Calculated properties

compound	symmetry	system	method	remark	electron work function [eV]	experiment
rhombohedral Si₂CGe(112̄0) surface	R3m, No. 160	10.0 Å thick layer	DFT-PBEsol	-	4.5	-
orthorhombic Cu₂Ti(001) surface	Cmcm, No. 63	6.5 Å thick layer	DFT-r2SCAN	-	4.5	-
trigonal NbHfCN(112̄0) surface	P3m1, No. 156	9.3 Å thick layer	DFT-PBEsol	-	3.9	-
TaNbS2Se2	-	neutral Ta vacancy in a sheet, 36-atom cell	DFT-PBEsol	-	5.2	-
alpha-ditantalum carbide(101̄0) surface	-	16.1 Å thick layer	DFT-PBE	-	3.7	-
ReWS4	Pm	sheet, 1 layer	DFT (LDA)	-	4.6	-
tetragonal Al₃Ni₂Co(110) surface	P4/mmm, No. 123	6.0 Å thick layer	DFT-PBEsol	-	4.8	-
sudburyite (palladium monoantimonide)	P6₃/mmc, No. 194	(101̄0) surface, 10.6 Å thick layer	DFT (LDA)	-	4.8	-
tetragonal Al₂CuNi(110) surface	P4/mmm, No. 123	10.2 Å thick layer	DFT-PBE	-	4.6	-
monoclinic ordered NbAs₀.₅P₀.₅(010) surface	Cm, No. 8	6.8 Å thick layer	DFT (LDA)	-	4.6	-
tetragonal PbAu₂Ca₂(100) surface	P4/mbm, No. 127	11.9 Å thick layer	DFT-r2SCAN	-	2.8	-
rammelsbergite (nickel diarsenide)	Pnnm, No. 58	(010) surface, 8.6 Å thick layer	DFT-PBEsol	-	4.9	-
tetragonal ordered Al₀.₅In₀.₅(101) surface	P4/mmm, No. 123	5.1 Å thick layer	DFT-PBE	-	4.1	-
CoPtGeSi	Pmc21	(010) surface, 6.0 Å film	DFT-PBE	-	4.6	-
trigonal Ta₂ZrC₃(101̄0) surface	P3̄m1, No. 164	8.3 Å thick layer	vdW-DF-cx	-	4.1	-
FeCoNiAl	P4mm	(110) surface, 8.1 Å film	DFT-PBE	-	4.7	-
PtCuSn2	Pnnm	(010) surface, 10.5 Å film	DFT (LDA)	-	4.7	-
hexagonal AuPtBa₂As₂(112̄0) surface	P6̄m2, No. 187	4.4 Å thick layer	DFT-PBEsol	-	3.3	-
monoclinic WNbGe₂Si₂(010) surface	Cm, No. 8	6.6 Å thick layer	rev-vdW-DF2	-	4.7	-
monoclinic Ni₂Co(100) surface	C2/m, No. 12	12.0 Å thick layer	DFT-PBEsol	-	5.2	-
WP	I41md	(110) surface, 5.7 Å film	WC	-	4.7	-
orthorhombic strontium monosilicide(100) surface	Cmcm, No. 63	7.1 Å thick layer	rev-vdW-DF2	-	3.5	-
orthorhombic SnCu₂Ag(100) surface	Pmn2₁, No. 31	4.4 Å thick layer	DFT-PBE	-	4.6	-
orthorhombic WZrHfN₃(010) surface	Imm2, No. 44	8.9 Å thick layer	DFT (LDA)	-	2.8	-
GeSSe	-	neutral missing S atom (v(S)) in a sheet, supercell size: 36 atoms	DFT-PBE	doubtful	4.9	-
Sr2CuO4	I4/mmm	(001) surface, 18.1 Å film	DFT (LDA)	-	4.1	-
CuGa2SiN4	P-6m2	(11-20) surface, 8.0 Å film	DFT-PBEsol	-	5.1	-
orthorhombic CuMgO₂(100) surface	Pmn2₁, No. 31	8.3 Å thick layer	DFT-PBE	-	5.0	-
2H graphite (carbon)	-	sheet, layer count 2	DFT-r2SCAN	doubtful	4.3	C (graphene, P63/mmc): work function 4.39 eV (monolayer, threshold X-PEEM)
moly disulfide	-	Sb replacing Mo (Sb(Mo)) in a sheet, 1 out of 12	r2SCAN+D3(BJ)-ATM	-	5.8	-
tetragonal Al₃Ru₂(001) surface	I4/mmm, No. 139	14.3 Å thick layer	DFT (LDA)	-	3.5	-
hexagonal MoNbN₂(112̄0) surface	P6̄m2, No. 187	5.9 Å thick layer	DFT-PBE	-	3.7	-